strontium gallium tantalum oxide Sr2GaTaO6 (space group I4/m, #87); GGA-PBEsol; lattice constant a: 5.549 Å; lattice constant c: 7.935 Å; density: 7.093 g/cm³; mean distance to the nearest neighbour: 2.106 Å [experimental value: a = 5.577 Å (X-ray powder diffraction)]
magnesium scandium oxide Mg2Sc6O (space group Fm-3m, #225), at 3 gigapascals; GGA-PBEsol; volume: 19.5 Å³ per atom
LaPt3Ge (space group P4mm); PET-OMat-S (machine-learned potential) (remark: without LO-TO splitting); highest zone-center phonon frequency: 276 cm⁻¹
Hf5C4N (space group Immm, #71); HISS; theoretical band gap: 0.00 eV